Calculated properties

Crystal & Space group & System & Method & Remark & Magnetization M [μB per atom] & experimental value \\
\hline
C6H14Cl4CoSb2 & #14 & - & B1WC & - & 0.11 & - \\
Sc4HfTaCo6 & #139 & - & HSE & - & 0.27 & - \\
MnPt2Ni3 & Pmmm & at 4 GPa & GGA-PBEsol & doubtful & 0.70 & - \\
MnFeCo2Ni4 & #25 & - & LDA & - & 1.37 & - \\
Hf2Ir2Co2GaAl & #115 & - & GGA-PBEsol & - & 0.24 & - \\
CsCoO2 & #227 & - & HSE & - & 1.00 & - \\
Co6AlGa & P4/mmm & +1.5% biaxial strain in the (110) plane, other dimensions held & r²SCAN & - & 1.20 & - \\
Pd3Fe2Co & #8 & - & BEEF-vdW & - & 1.40 & - \\
MnRu3Al2 & #123 & - & GGA-PBEsol & not the ground state & 0.36 & - \\
Mn2CoSn & #216 & at p = 10 GPa & LAK & - & 2.24 & Mn2CoSn (F-43m) at ambient pressure: saturation moment per atom = 0.745 μB (polycrystal, 5 K, SQUID) \\
MnNi5Ga4 & #123 & at p = 10 GPa & PBEsol+SOC & - & 0.41 & - \\
NbMoRuCo & F-43m & - & MN15-L & - & 0.86 & - \\
V3S2Te4 & P3m1 & on the lattice of Nb3S2Te4 & vdW-DF & - & 0.34 & - \\
LuNi5 & #191 & uniaxial [0001] strain of +1% & r²SCAN & - & 0.31 & - \\
CoNi5O8 & #216 & under biaxial strain of +2% in the (111) plane & r²SCAN & doubtful: the cells may be in different spin or electronic states, so their differences needn't come from the stated change & 0.71 & - \\
Fe2CoPd3Ni2 & R3m & at 1.5 GPa & r²SCAN & - & 1.28 & - \\
NiO & #139 & magnetic configuration: parallel & rev-vdW-DF2 & - & 0.64 & - \\
Co4Fe3Ni & #115 & - & r²SCAN & - & 2.03 & - \\
Heusler MnPd2Sn & - & - & GGA-PBEsol & - & 1.03 & saturation moment per atom = 1.058 μB (saturation magnetisation) \\
InFeIr2 & Fm-3m & - & HSE & - & 1.24 & - \\
Sr3MnBi2O9 & #164 & - & r²SCAN & - & 0.22 & - \\
MnGaGe & P4/nmm & - & GGA-PBEsol & - & 0.56 & saturation moment per atom = 0.553 μB (Cu2Sb type) \\
Fe6Co2Pt3Ni & #38 & under biaxial strain of +0.75% in the (100) plane & GGA-PBEsol & - & 1.74 & - \\
FeSn2 & #69 & - & BEEF-vdW & - & 0.00 & - \\
BaCo2Si & #194 & - & HISS & - & 0.97 & - \\
TiBrI2 & #40 & uniaxial [010] strain of +2% & vdW-DF-cx & doubtful: the k-mesh, or the interpolation on it, may be too coarse & 0.12 & - \\
MnAgCuAl & #216 & under biaxial strain of -1% in the (001) plane & GGA-PBEsol & - & 0.90 & - \\
Fe7Ir3PdNi3 & #99 & - & r²SCAN & - & 1.82 & - \\
Ca3MnN3 & #63 & - & MS1 & not the ground state & 0.29 & - \\
Fe2PtCoNi4 & P4/mmm & - & HISS & - & 1.49 & - \\
Co7Pt & #225 & under biaxial strain of +1% in the (001) plane & rMGGAC & - & 1.72 & - \\
Hf6IrCo & #139 & - & GGA-PBEsol & - & 0.10 & - \\